Calculated properties

Formula  Symmetry  Case  Functional  Remark  Volume per atom [A^3/atom]  lab value
CuAu-ordered In0.5Ga0.5Sb  -  -  DFT-PBE  -  33.6  -
LiC6  P6/mmm  +3% biaxial strain in the (0001) plane  PET-OMAD-S (machine-learned potential)  -  8.9  -
CdGa2GeN4  I-4  biaxially strained by -1.5% in the (001) plane  DFT-PBEsol  -  12.0  -
Pt2Mo-type Ni2V  -  biaxially strained by -1.5% in the (010) plane  DFT-PBEsol  -  10.9  unstrained Ni2V (Immm): volume = 11.57 Å³/atom (diffraction)
Ce2O8PTa  Cm  -  DFT-PBE  -  12.5  -
Ba2SrTi3O9  P3m1  -  rigid-ion Morse (force field)  doubtful  12.6  -
nickel tin antimonide (Ni9Sn2Sb)  I4/mmm  uniaxial strain ∥ [100]: +3%  DFT-PBE  -  13.1  -
GeN4SiSn  Pm  biaxially strained by +2% in the (001) plane  DFT-PBE  -  13.6  -
Ta2MoZn intermetallic  Fm-3m  -  DFT-PBEsol  -  16.1  -
ZrNbF6  Fm-3m  +1.5% biaxial strain in the (001) plane  PET-OMat-S (machine-learned potential)  -  19.8  -
HfMgO6SrZr  Pmm2  -  PET-MAD-S 1.6 (machine-learned potential)  -  14.2  -
ordered Ta0.5Nb0.5SiC2  P3m1  ordered, space group P3m1, 40% unlike pairs  PET-OMat-S (machine-learned potential)  -  12.5  -
tantalum vanadium nitride (Ta4VN5)  I4/m  -  DFT-PBEsol  -  10.2  -
ordered ZnS0.5Se0.5  P-4m2  biaxially strained by -1% in the (001) plane  CHGNet 0.3.0 (machine-learned potential)  -  21.6  -
hafnium tin sulfide (HfSnS4)  Cmmm  at 1 GPa  DFT-PBE  -  23.1  -
silica  P2_13  uniaxial strain ∥ [110]: +2.4%  non-SCC DFTB (tight binding)  doubtful  14.0  unstrained SiO2 (P213): volume = 15.29 Å³/atom (diffraction)
SnGeSe2  P4mm  -  r2SCAN+rVV10  -  26.0  -
AsClMg2  R3m  -  MACE-MPA-0 (machine-learned potential)  doubtful: it relaxed to a cell whose proportions differ from the given one's by over 8%  27.6  -
ordered VTa0.5Nb0.5O4  Immm  -  SevenNet-0 (machine-learned potential)  -  11.7  -
ordered Sc0.25Ga0.25Al0.5N  Cm  uniaxial strain ∥ [010]: -1.5%  DFT-PBEsol  -  11.5  -
yttrium scandium nitride (Y2Sc3N5)  R-3m  -  DFT-r2SCAN  -  12.7  -
titanium germanide (Ti5Ge3)  P6_3/mcm  uniaxial strain ∥ [1-100]: -2%  PET-OMAD-S (machine-learned potential)  -  15.5  unstrained Ti5Ge3 (P63/mcm): volume = 16.06 Å³/atom (diffraction)
marcasite iron disulfide  Pnnm  biaxially strained by +2% in the (001) plane  DFT-PBE  -  14.0  unstrained FeS2 (Pnnm): volume = 13.61 Å³/atom (diffraction)
Ba2YInTe5  Cmc21  -  DFT-PBE  -  37.3  volume = 35.49 Å³/atom (153 K, diffraction)
Sn7Se6Te  C2/m  -  PET-OMat-S (machine-learned potential)  -  28.5  -
brucite-type CoH2O2  -  biaxially strained by +1.6% in the (0001) plane  optB88-vdW  -  7.9  -
cassiterite (tin dioxide)  -  -  DFT-PBE  -  12.6  volume = 11.92 Å³/atom (diffraction)
Cu2MnSn intermetallic  Cmcm  -  DFT-PBEsol  -  14.2  Cu2MnSn (Fm-3m): volume = 14.72 Å³/atom (diffraction)
copper cadmium gallium sulfide (CuCd2GaS4)  I-42m  biaxially strained by -3.6% in the (100) plane  DFT-PBE  -  21.8  -
zirconium tungsten oxide (ZrWO5)  Pmn2_1  -  PET-OMAD-S (machine-learned potential)  -  14.3  -
ZrAl5C6  C2/m  -  SevenNet-l3i5 (machine-learned potential)  -  10.6  -
strontium  C2/m  -  DFT-r2SCAN  -  57.0  Sr (Fm-3m): volume = 56.32 Å³/atom (diffraction)